L12 Pt3In (Pm-3m): calculated and measured properties

### Debye temperature
| source | value | notes |
|---|---|---|
| PBEsol | 272.1 K | calculated |
| revPBE | 248.3 K | calculated |
| PET-OMAD-S (machine-learned potential) | 243.9 K | calculated |
| MACE-MPA-0 (machine-learned potential) | 241.9 K | calculated |
| CHGNet 0.3.0 (machine-learned potential) | 140.7 K | calculated |
| SevenNet-0 (machine-learned potential) | 195.9 K | calculated |
| PET-MAD-S 1.6 (machine-learned potential) | 249.2 K | calculated |
| r2SCAN+rVV10 | 269.9 K | calculated |
| r2SCAN | 263.2 K | calculated |
| BLYP | 217.4 K | calculated |
| PBE | 252.2 K | calculated |
| SevenNet-l3i5 (machine-learned potential) | 223.3 K | calculated |
| LDA | 276.5 K | calculated |
| WC | 262.7 K | calculated |
| expt. | 272 K | Cu3Au type, calorimetric, extrapolated to 0 K |

### Lattice constant a
| source | value | notes |
|---|---|---|
| LDA | 3.973 Å | calculated |
| r2SCAN | 4.014 Å | calculated |
| PBEsol | 3.993 Å | calculated |
| PBE | 4.049 Å | calculated |
| expt. | 3.988 Å | diffraction |
| expt. | 3.99 Å | Cu3Au type |
| expt. | 3.992 Å | L1_2 |

### Band gap
| source | value | notes |
|---|---|---|
| BEEF-vdW | 0.00 eV | calculated |
| optB88-vdW | 0.00 eV | calculated |
| LDA | 0.00 eV | calculated |
| r2SCAN+D3(BJ) | 0.00 eV | calculated |
| HISS | 0.00 eV | calculated |
| PBE | 0.00 eV | calculated |
| optB86b-vdW | 0.00 eV | calculated |
| sX-LDA | 0.00 eV | calculated |
| r2SCAN | 0.00 eV | calculated |
| HSE06 | 0.00 eV | calculated |
| TM | 0.00 eV | calculated |
| PBEsol | 0.00 eV | calculated |
| SG4 | 0.00 eV | calculated |
| SCAN | 0.00 eV | calculated |
| expt. | 0 eV | Cu3Au type, a metal, no gap |

### Volume
| source | value | notes |
|---|---|---|
| PET-OMAD-S (machine-learned potential) | 15.9 Å³/atom | calculated |
| SCAN | 15.74 Å³/atom | calculated |
| r2SCAN+D3(BJ) | 15.95 Å³/atom | calculated |
| LDA | 15.58 Å³/atom | calculated |
| WC | 16.11 Å³/atom | calculated |
| SevenNet-0 (machine-learned potential) | 16.65 Å³/atom | calculated |
| OFR2 | 15.99 Å³/atom | calculated |
| PBEsol | 15.91 Å³/atom | calculated |
| HSE06 | 16.06 Å³/atom | calculated |
| r2SCAN | 16.17 Å³/atom | calculated |
| HISS+SOC | 15.86 Å³/atom | calculated |
| PBE | 16.59 Å³/atom | calculated |
| vdW-DF3-opt1 | 16.09 Å³/atom | calculated |
| sX-LDA | 15.67 Å³/atom | calculated |
| expt. | 15.86 Å³/atom | diffraction |

### Density
| source | value | notes |
|---|---|---|
| r2SCAN+rVV10 | 18.19 g/cm³ | calculated |
| PBE | 17.52 g/cm³ | calculated |
| PBEsol | 18.26 g/cm³ | calculated |
| LDA | 18.54 g/cm³ | calculated |
| r2SCAN | 17.97 g/cm³ | calculated |
| expt. | 18.33 g/cm³ | yixunite, given as specific gravity |